Pb3Zr5 (P63/mcm); r2SCAN meta-GGA; elongation ratio of the Wulff shape 1; flatness of the equilibrium crystal habit 1.05; Wulff area fraction of the main facet family 31 %; mean surface energy of the equilibrium morphology 1.399 J/m²; E_form (5 nm NP) -0.120 eV/atom; equilibrium morphology sphericity 0.97
Na2MgC2O6 (R-3); r2SCAN+rVV10; bulk modulus B0 81 GPa [lab value: bulk modulus = 68.6 GPa (single crystal, synchrotron single-crystal XRD in a diamond-anvil cell)]
Sn2Mg4La (P42/mnm), (221) facet; RPBE; C adsorption energy (RPBE) 2.50 eV
Ag4Ba3As4 (Immm); r2SCAN meta-GGA; volume per atom 24.9 Å^3/atom
SnCdAg2SeS3 (Cm); HSE06 with spin-orbit coupling where it matters, at 300 K; hole density-of-states effective mass (HSE06) 1.05 m0
Ti3ON3 (I-43m); r2SCAN meta-GGA; surface energy γ of the lowest-energy face in its most stable termination 1.08 J/m²; WF of the most easily formed facet in its most stable termination 3.91 eV
MoScB4 (Immm); r2SCAN meta-GGA; elongation ratio of the Wulff shape 1.12; flatness of the equilibrium crystal habit 1.018; Wulff area fraction of the main facet family 67 %; mean surface energy of the equilibrium morphology 2.38 J/m²; E_form (5 nm NP) -0.561 eV/atom; equilibrium morphology sphericity 0.90
AuAg3O2 (R-3m); r2SCAN meta-GGA; optical dielectric constant calculated with r2SCAN 7.03
V2Te2O9 (Fdd2); HSE06 hybrid DFT; theoretical minimum direct energy gap 3.50 eV; theoretical Eg (with SOC) 3.50 eV [lab value: optical gap = 2.0 eV (roughly, from the cutoff near 620 nm, at an unstated temperature, by optical transmission, on a single crystal), band gap = 2.0 eV (single crystal, absorption edge)]
Ti2PbO6 (C2/m); HSE06 with spin-orbit coupling; theoretical VBM–CBM gap 2.25 eV
Ag3La20LiS32 (I-4), (312) facet; r2SCAN meta-GGA; surface energy σ 0.64 J/m²
CuSbSe (Pnma), elements: metals; r2SCAN meta-GGA; minimum swap energy ΔE_swap over pairs of unlike atoms 1.29 eV
TiCr2O5 (C2/c); HSE06 hybrid DFT; maximum local magnetic moment 2.38 μB; μ0M 0.00 T; energy change from FM to the most stable non-FM ordering -26 meV per magnetic atom
GaNi5Fe2 (Cmmm), (221) facet; r2SCAN meta-GGA; work function φ 4.93 eV
ZrHf2C3 (P-3m1), neutral missing carbon atom, C-rich; r2SCAN meta-GGA; E_form 1.22 eV
Bi2RhSr (Immm); r2SCAN meta-GGA; bulk modulus B0 63 GPa
WMn7Li16Te8O48 (P1); r2SCAN+U; shear modulus 91 GPa; modulus of elasticity 228 GPa
Ga3PdEr2 (Cm); DFT (PBEsol); ρ_calc 9.53 g/cm3; formation energy ΔEcp relative to the most competing phases 25 meV atom⁻¹; DOS at the Fermi level 0.45 per eV per atom
La2GeSe (P4/mmm), (110) facet; the study of adsorption in HSE06+D4 (starting from r2SCAN+rVV10's structures); adsorption energy ΔE_O calculated with HSE06+D4 -1.09 eV; adsorption energy ΔE_S calculated with HSE06+D4 -2.14 eV; E_ads(O) − E_ads(S) (HSE06+D4) 1.052 eV
Mo2ZrO8 (C2/m); r2SCAN+rVV10; low-frequency dielectric constant 17.1
Nb16O24F (P-1), no spin; r2SCAN meta-GGA; ρ_calc 6.84 g/cm3; atomisation energy per atom 6.68 eV/atom; DOS at the Fermi level 0.255 per eV per atom
Ba2Ca(BO3)2 (C2/m); HSE06 hybrid DFT; theoretical minimum direct energy gap 5.90 eV
ReTe2 (P-1); r2SCAN+rVV10; ρ_calc 9.36 g/cm3; formation energy ΔEcp relative to the most competing phases 64 meV atom⁻¹; atomisation energy per atom 4.35 eV/atom [lab value: ReTe2 (orthorhombic, Pbca): density = 9.712 g/cm³ (X-ray density)]
Ba3Zr2O7 (I4/mmm); r2SCAN+rVV10; volume per atom 15.9 Å^3/atom
La4P3S (Cmmm); r2SCAN+rVV10; ρ_calc 5.22 g/cm3; formation energy ΔEcp relative to the most competing phases 2 meV atom⁻¹; atomisation energy per atom 5.86 eV/atom; DOS at the Fermi level 0.24 per eV per atom
In2SiTe6 (C2/c); r2SCAN+rVV10; shear modulus 11 GPa; modulus of elasticity 26 GPa
GaPb2Ca5Br16 (Cm); HSEsol; formation energy -1.70 eV/atom
Cu2GaAlTe4 (I-4); HSE06 with spin-orbit coupling; HSE06 direct–fundamental gap difference including SOC 0.11 eV; spin–orbit lowering of the HSE06 gap Eg 0.22 eV
ordered ScSe0.75S0.25 (P-3m1); r2SCAN meta-GGA; volume per atom 19.6 Å^3/atom
PdCu2Se (Cmcm), (111) surface; RPBE (remark: perhaps lowered by a distortion); surface energy σ 0.10 J/m²
BaIr2O6 (P-31m); r2SCAN meta-GGA; bulk modulus B0 96 GPa
IrNbTa2 (Fm-3m), (110) facet; r2SCAN meta-GGA (remark: on (110), with the saddle 0.62 eV below the gas); energy barrier for dissociating gaseous H2O on the surface (r²SCAN) 0.00 eV